Simulation summary

## orthorhombic LiVO₃ [#62]
r²SCAN results
bulk modulus B0: 57 GPa

## Rb3MnRh2Sn4O14 [P-1]
r²SCAN results
shear modulus of elasticity: 29 GPa
elastic modulus: 77 GPa

## trigonal ZnGeO₃ [#163]
r²SCAN results
cell volume per atom: 10.0 Å³ per atom

## orthorhombic NiPt₂Si₆ [#71]
r²SCAN results
theoretical density: 7.59 g/cc
E_hull (compound itself excluded from the hull): 37 meV/atom
crystal binding energy relative to isolated atoms: 5.28 eV/atom
DOS at EF: 0.25 per eV per atom

## hexagonal BiPdTe [#194], (112̄4) facet
r2SCAN+rVV10 results
remark: perhaps lowered by a distortion
surface energy σ: 0.19 J m⁻²

## orthorhombic CsNbTeO₆ [#74], neutral O vacancy, in the oxygen-rich limit
HSE results
ΔEf: 2.19 eV

## Li8Hf7N12 [C2/m]
DFT-LDA results
calculated minimum direct energy gap: 1.51 eV
calculated band gap in the presence of spin-orbit coupling: 1.00 eV

## scheelite HoVO₄
r²SCAN results
bulk modulus B0: 164 GPa
experimental value: bulk modulus 160 GPa (powder, high-pressure XRD in argon)